TaRe3 (P4/nmm, no. 129) by HSE → calculated band gap 0.00 eV
Li2AgAsS4 (I-42m, no. 121), +1.5% biaxial strain in the (100) plane by r²SCAN → lattice constant c 10.58 Å, density 3.199 g/cm³, mean distance to the nearest neighbour 2.294 Å, shortest distance from As to its first shell of neighbours 2.187 Å, longest distance from As to its first shell of neighbours 2.187 Å, strain normal to the (100) plane -1.820 %
Y3Ru2Au (P4/mmm, no. 123) by vdW-DF3-opt1 → density of states within about 0.4 eV of the Fermi level 0.506 states/eV per atom
SrCaPt2Ge2Si4 (Amm2, no. 38) by TPSS → formation energy -0.61 eV/atom
Mg2Zn5Te7 (R3m, no. 160) by r²SCAN → formation energy -0.69 eV/atom
InAlPAs (R3m, no. 160) by LDA → calculated smallest direct gap 1.221 eV
HP3-silicon disulfide, -0.5% uniaxial strain along [100] by MN12-SX → calculated smallest direct gap 4.277 eV
geikielite (MgTiO3) (R-3), +3% biaxial strain in the (11-20) plane by GGA-PBEsol → volume 10.6 Å³/atom; vs lab value: unstrained MgTiO3 (R-3): volume = 10.25 Å³/atom (diffraction)